Simulation summary

Within r2SCAN, In2Ga4AlSb7 (indium gallium aluminum antimonide) (#160) (+3% biaxial strain parallel to (11-20)) is found to have a strain normal to the (11-20) plane of -1.532 %.
NaBaLaBr6 (sodium barium lanthanum bromide) (#143) was studied in HSE03, where its theoretical smallest direct gap equals 4.932 eV.
Within LAK, TaPt6Ga (P4/mmm) (remark: doubtful: it includes the strain energy of another functional's geometry) is found to have a formation energy of -0.61 eV per atom.
Ni4In2SnSb (Pm) was studied in MACE-MPA-0 (machine-learned potential) (remark: without LO-TO splitting), where its highest zone-center phonon equals 206 cm⁻¹.
Bi2RuTiO6 (bismuth ruthenium titanium oxide) (#166) was studied in PBEsol, where its volume equals 12.4 Å³ per atom.
Within HSE06, CaPtAl2 (Cmcm) (on the lattice of BaPtAl2) is found to have a density of states within about 0.2 eV of the Fermi level of 0.406 states/eV per atom.
NaBiS2 (I41/amd) was studied in MACE-MPA-0 (machine-learned potential), where its volume equals 24.0 Å³ per atom.
Within MS-PBEl, Zn2GaGe (zinc gallium germanide) (#51) (remark: doubtful: it includes the strain energy of another functional's geometry) is found to have a formation energy of 0.10 eV per atom.
Within PBEsol, Ca5Bi2O2 (P4/mmm) is found to have an elastic constant C33 of 104.6 GPa, an elastic constant C44 of 34.65 GPa, a Poisson's ratio (Hill average) of 0.241, a longitudinal speed of sound in a polycrystal of 4.441 km/s, a transverse speed of sound in a polycrystal of 2.593 km/s and an elastic Debye temperature of 298.7 K.
Rb2AgBiF6 (rubidium silver bismuth fluoride) (#225) was studied in PET-MAD-S 1.6 (machine-learned potential), where its formation energy equals -2.46 eV per atom.
Ba2SbVN4 (P4mm) was studied in r2SCAN (remark: doubtful), where its formation energy equals -0.64 eV per atom.
C6H9BF3NO (#14) was studied in HSE06+D3(BJ), where its formation energy equals -0.79 eV per atom.
intermetallic Ta6GaAl (#187) was studied in HSEsol, where its theoretical band gap equals 0.00 eV.
Within evGW@r2SCAN, C14H16Cl2N2O6 (#2) is found to have a theoretical smallest direct gap of 4.811 eV.
Within PBEsol, intermetallic MgZrPt (#189) is found to have a density of 9.301 g/cm³, a mean distance to the nearest neighbour of 2.719 Å, a lattice constant a of 7.232 Å, a lattice constant c of 3.673 Å and a mean distance from the Pt site to its first shell of neighbours of 2.765 Å.
When PbSiO3 (P2/c) is measured, the volume is 14.79 Å³/atom (diffraction). Within MS2, PbSiO3 (#221) is found to have a volume of 10.2 Å³ per atom.
Cd4GeSiO8 (#10) (+0.8% biaxial strain parallel to (010)) was studied in HSE06, where its lattice constant a equals 5.509 Å, its lattice constant b equals 2.959 Å, its lattice constant c equals 9.717 Å, its density equals 7.111 g/cm³, its mean distance to the nearest neighbour equals 1.984 Å and its shortest distance from Si to its first shell of neighbours equals 1.751 Å.
Within HSE06, PbCu2SeS2 (#9) is found to have a formation energy of -0.28 eV per atom.
AgCu4Mg3Zn (Fmm2) was studied in HSE06, where its density of states within about 0.2 eV of the Fermi level equals 0.236 states/eV per atom.
Within r2SCAN, ScPt5As (scandium platinum arsenide) (#123) is found to have a formation energy of -0.82 eV per atom.
Experimentally, FeCo2Ga (Fm-3m) has a volume of 11.80 Å³/atom (diffraction). intermetallic FeCo2Ga (#225) was studied in PBEsol, where its volume equals 11.2 Å³ per atom.
Within PET-OMat-S (machine-learned potential), Ca2BO3F (#167) is found to have a volume of 22.5 Å³ per atom.
HfRh4In2Si (P4/mmm) (+2% biaxial strain in the (001) plane) was studied in HSEsol, where its volume equals 15.4 Å³ per atom.
TaMoSi3C5 (R3m) was studied in PBEsol+DMFT, where its largest lasting moment of a d shell in the paramagnet equals 0.141 μB, its largest instantaneous moment of a d shell equals 1.744 μB and its mass enhancement of the quasiparticles equals 1.041.
Within HSE06, intermetallic Pt3CoCu6Al2 (#8) is found to have a density of states within about 0.4 eV of the Fermi level of 0.234 states/eV per atom, a spin polarisation near the Fermi level of 1.49 % and a largest spin moment on one atom of 2.099 μB.
AlGaP2Te4Se4 (P1) (+1% uniaxial strain along [100], other dimensions held) was studied in HSE06, where its theoretical band gap equals 1.51 eV.
intermetallic La3Pd4Pb4 (#71) was studied in PBEsol, where its density of states within about 0.4 eV of the Fermi level equals 0.594 states/eV per atom.
intermetallic Pd4PtNi5 (#12) (constrained to the Fe4PtNi5 lattice) was studied in PBEsol, where its density of states within about 0.2 eV of the Fermi level equals 1.474 states/eV per atom, its spin polarisation near the Fermi level equals -56.93 % and its largest spin moment on one atom equals 0.676 μB.
Within LDA, C7H8O2Te (#2) (external pressure of 1 GPa) (remark: doubtful) is found to have a hole mass (harmonic mean over directions) of 1.637 m_e.
Within PBEsol, intermetallic FeCo2Ga4 (#139) (+1.2% biaxial strain parallel to (001)) is found to have a magnetic moment of 0.00 μB per atom.
MoP2 (molybdenum phosphide) (#205) was studied in r2SCAN, where its volume equals 18.2 Å³ per atom.
BaSiSe3 (#12) was studied in PBEsol+D3(BJ) (remark: doubtful: it includes the strain energy of another functional's geometry), where its formation energy equals -1.09 eV per atom.